With diffusion Monte Carlo on cohesion (with LDA's fixed nodes, against r2SCAN+rVV10), we obtain for Ca4P2O (I4/mmm) a DMC correction to the cohesive energy of -0.33 eV per atom.
In the lab, HfMo2 (Fd-3m) shows a volume of 18.13 Å³/atom (diffraction). With r2SCAN meta-GGA, we obtain for HfMo2 (P63/mmc) an atomic volume of 18 Å3/atom.
With HSE06 with spin-orbit coupling, we obtain for Ti3Tc2Sn (P-3m1) an E_g (HSE06+SOC) of 0.00 eV and an E_inv (HSE06, negative for inverted bands) of -1.62 eV.
In the lab, Ca5Si3 (I4/mcm) shows a volume of 27.13 Å³/atom (diffraction). Calculations on Ca5Si3 (I4/mcm) with r2SCAN meta-GGA yield an atomic volume of 27 Å3/atom.
Calculations on TlCu2TaS4 (Ama2) with r2SCANh yield a net magnetic moment μ of 0.0 μB/atom.
Calculations on MnCoAs (210) (Pnma) with r2SCAN meta-GGA yield a vacuum work function of 4.4 eV.
With r2SCAN+U, we obtain for popovite (Cu5O2(AsO4)2) a max. atomic moment of 0.70 μB, a J_s of 0.00 T and an E(lowest non-FM order) − E(FM) of -12 meV per magnetic atom.
In experiments on V4O9 (Pnma), the density is 3.77 g/cm³ (orthorhombic, X-ray density). Calculations on V4O9 (Pnma) with r2SCAN+U yield a ρ of 3.82 g/cm³, an energy relative to competing phases of 9 meV/atom and a Fermi-level density of states of 0.10 per eV per atom.
Calculations on BaYCuFeO5 (P4mm) (element: Fe) with PBEsol+U+V yield an average U value from linear response theory of 6.24 eV, a mean linear-response V (metal–ligand) of 1.30 eV and a d-projected weight at the valence-band maximum (VBM) within PBEsol+U+V of 13 %.
With r2SCAN meta-GGA, we obtain for half-Heusler ZrIrSb (110) a VBM depth below vacuum of 4.2 eV.
With r2SCAN+rVV10, we obtain for Sr2GaSbS5 (Pnma) a ΔH_f of -1.5 eV per atom.
With DFT (PBEsol), we obtain for SmVSb3 (Pbcm) an incompressibility of 81 GPa.